[r2SCAN] TaPtSi (Pnma), +1.5% biaxial strain in the (001) plane: a-axis lattice constant = 6.531 Å, lattice constant b = 3.859 Å, lattice constant c = 7.296 Å, D_calc = 14.60 g/cm3, mean NN distance = 2.465 Å, minimum first-shell coordination distance d_min of Pt = 2.377 Å [measured: TaPtSi (Pnma): a = 6.399, b = 3.815, c = 7.367 Å (powder XRD, on the paper's own axes)]
[PBEsol+U] NaMnPO5 (P-1): largest atomic spin magnetic moment = 2.749 Bohr magnetons
[PBEsol] BaAl2Fe2O7 (P63/m), at 4.5 GPa: second-order elastic constant C44 = 65.46 GPa, largest atomic spin magnetic moment = 3.909 Bohr magnetons, Poisson's ratio (Voigt–Reuss–Hill average) = 0.321, polycrystalline longitudinal sound velocity = 7.282 km/s, transverse elastic wave velocity in the polycrystal = 3.737 km/s, θD from the mean sound velocity = 541.8 K
[r2SCAN] CBr2Te4 (Pna21): computed energy band gap = 1.02 eV
[PET-MAD-S 1.6 (machine-learned potential)] BaSrAg2Sb2 (P-3m1): compression modulus = 42 GPa
[r2SCAN] Sn3S (Pmm2), +3% biaxial strain in the (001) plane: mean atomic volume = 28.1 Å³ per atom
[r2SCAN] Ba3Nb2SnO9 (P-3m1), -2% biaxial strain in the (10-10) plane: lattice constant c = 6.980 Å, D_calc = 6.991 g/cm3, mean NN distance = 2.196 Å, minimum first-shell coordination distance d_min of Sn = 2.045 Å, longest Sn–X distance (X = first-shell neighbor) = 2.075 Å, ε⊥ (normal to the (10-10) plane) = 1.651 %
[PBEsol] Ca2BO3F (R-3c): CBM effective mass = 0.67 m_e
[vdW-DF3-opt1] ZrTeFI (R3m), R3m order with 55% unlike pairs (remark: doubtful: it includes the strain energy of another functional's geometry): configurational energy relative to the ordered R3m structure containing 40% unlike pairs = 9.044 meV atom⁻¹
[rigid-ion Morse (force field)] Sr2SnO4 (P42/ncm), +2.4% biaxial strain in the (001) plane: mean atomic volume = 15.5 Å³ per atom
[r2SCAN] Sr7In3O2 (Cmmm), -1% uniaxial strain along [100]: mean atomic volume = 28.5 Å³ per atom
[HSE06] Mg4Zn3CdSe8 (C2), +4.5% uniaxial strain along [001], other dimensions held: mean NN distance = 2.537 Å, minimum first-shell coordination distance d_min of Se = 2.487 Å, longest Se–X distance (X = first-shell neighbor) = 2.679 Å
[SevenNet-l3i5 (machine-learned potential)] Co3CuInSb (P3m1): second-order elastic constant C11 = 225.3 GPa, second-order elastic constant C12 = 143.2 GPa, second-order elastic constant C13 = 98.21 GPa, second-order elastic constant C33 = 224.3 GPa, second-order elastic constant C44 = 19.96 GPa
[PBEsol] MoTi3S6Se2 (C2/m): E_form = -1.09 eV atom⁻¹
[r2SCAN] Fe5Ge (P-3m1), spins ferromagnetic (remark: doubtful): E_form = -0.05 eV atom⁻¹
[rev-vdW-DF2] MgIn2S4 (R-3m): E_form = -0.93 eV atom⁻¹